With PBEsol, we obtain for Nb₄B₂SnS (space group P6̄m2, No. 187) an electron-phonon resistivity at 300 K of 19.8 μΩ-cm. Calculations on CaAg₅In (space group I4̄m2, No. 119) with PBEsol yield an electron-phonon resistivity at 300 K of 14.0 μΩ-cm. With PBEsol, we obtain for Ti₂Si₃ (space group Fdd2, No. 43) an electron-phonon resistivity at 300 K of 54.1 μΩ-cm. Calculations on Ni6Cu2C (space group Fm-3m) (on the lattice of Ni6Zn2C) with r2SCAN yield an electron-phonon resistivity at 300 K of 7.8 μΩ-cm. Calculations on V2W3C5 (space group Amm2) with PBEsol yield an electron-phonon resistivity at 300 K of 29.1 μΩ-cm. Calculations on TaIrAl (space group I4mm, No. 107) with PBEsol yield an electron-phonon resistivity at 300 K of 28.7 μΩ-cm. Calculations on Ti₃MoCo₂ (space group Fmm2, No. 42) with PBEsol (remark: doubtful) yield an electron-phonon resistivity at 300 K of 159.7 μΩ-cm. Calculations on Hf₂ZnIn (space group P4/mmm, No. 123) with PBEsol yield an electron-phonon resistivity at 300 K of 28.4 μΩ-cm. Calculations on Sc₂NiAg (space group P4/mmm, No. 123) with r2SCAN yield an electron-phonon resistivity at 300 K of 20.5 μΩ-cm. With PBEsol, we obtain for Ba₂SrCd₂ (space group P3̄m1, No. 164) an electron-phonon resistivity at 300 K of 90.9 μΩ-cm. With r2SCAN, we obtain for Zr₂RuRh (space group Fm3̄m, No. 225) an electron-phonon resistivity at 300 K of 29.5 μΩ-cm. With r2SCAN, we obtain for TiIr₂Cu (space group P4/mmm, No. 123) an electron-phonon resistivity at 300 K of 27.3 μΩ-cm. Calculations on AuIn2 (space group Fm-3m) with r2SCAN yield an electron-phonon resistivity at 300 K of 7.7 μΩ-cm. Experimentally, it has a resistivity of 8 μΩ cm (295 K, quoted from Jan et al.). Calculations on TaSiAs (space group P4/nmm, No. 129) with r2SCAN yield an electron-phonon resistivity at 300 K of 42.0 μΩ-cm. When TaSiAs (P4/nmm) is measured, the resistivity is 154 μΩ cm (nanostructure, 255 nm, 300 K, four-terminal resistance). With r2SCAN, we obtain for Ir₃Ge (space group I4/mcm, No. 140) an electron-phonon resistivity at 300 K of 87.2 μΩ-cm. Calculations on CaGe₂Si₂ (space group P6₃/mmc, No. 194) with PBEsol yield an electron-phonon resistivity at 300 K of 41.2 μΩ-cm. Calculations on Au₅Al (space group P6̄2m, No. 189) with PBEsol yield an electron-phonon resistivity at 300 K of 9.9 μΩ-cm. With PBEsol, we obtain for RhAl₃ (space group Pm3̄n, No. 223) an electron-phonon resistivity at 300 K of 20.6 μΩ-cm. Calculations on MgPd₄Zn₂Ga (space group P4/mmm, No. 123) with r2SCAN yield an electron-phonon resistivity at 300 K of 5.9 μΩ-cm. With r2SCAN, we obtain for ordered Ba₀.₅Ca₀.₅Zn₀.₅Cd₀.₅ (space group F4̄3m, No. 216) (lattice fixed to that of BaCaZnIn) (remark: doubtful) an electron-phonon resistivity at 300 K of 55.3 μΩ-cm. Calculations on ordered Nb₀.₅Ta₀.₅ (space group Cmmm, No. 65) with r2SCAN yield an electron-phonon resistivity at 300 K of 18.0 μΩ-cm. As measured, Nb0.5Ta0.5 (alloy, Im-3m) has a resistivity of 16.66 μΩ cm (300 K, drawn wire). Calculations on Ca2Pd3Ge (space group R-3m) with r2SCAN yield an electron-phonon resistivity at 300 K of 13.1 μΩ-cm. Calculations on Ni₆GeSi₂ (space group P6̄2m, No. 189) with r2SCAN yield an electron-phonon resistivity at 300 K of 13.9 μΩ-cm. Calculations on W4Al3 (space group I4/mmm) with r2SCAN yield an electron-phonon resistivity at 300 K of 63.8 μΩ-cm. Calculations on Zr₄InC₂S (space group P6̄m2, No. 187) with r2SCAN yield an electron-phonon resistivity at 300 K of 20.2 μΩ-cm. Calculations on ordered Hf₀.₇₅Zr₀.₂₅ (space group Pmm2, No. 25) (lattice fixed to that of Sc₃Zr) with PBEsol yield an electron-phonon resistivity at 300 K of 40.6 μΩ-cm. With PBEsol, we obtain for TiHf₂CN₂ (space group I4mm, No. 107) (lattice fixed to that of TiNb₂CN₂) an electron-phonon resistivity at 300 K of 16.5 μΩ-cm. With r2SCAN, we obtain for Ga2NAs (space group P3m1) (-0.5% biaxial strain in the (0001) plane) an electron-phonon resistivity at 300 K of 42.0 μΩ-cm. Calculations on Ru₄NiAl₅ (space group P4/mmm, No. 123) with PBEsol yield an electron-phonon resistivity at 300 K of 10.9 μΩ-cm. With r2SCAN, we obtain for Y₄Sc (space group I4/m, No. 87) an electron-phonon resistivity at 300 K of 89.8 μΩ-cm. Calculations on HfTi₂ (space group P6̄m2, No. 187) with r2SCAN yield an electron-phonon resistivity at 300 K of 62.4 μΩ-cm. With PBEsol, we obtain for Ti₂MoAu (space group Ama2, No. 40) an electron-phonon resistivity at 300 K of 94.7 μΩ-cm.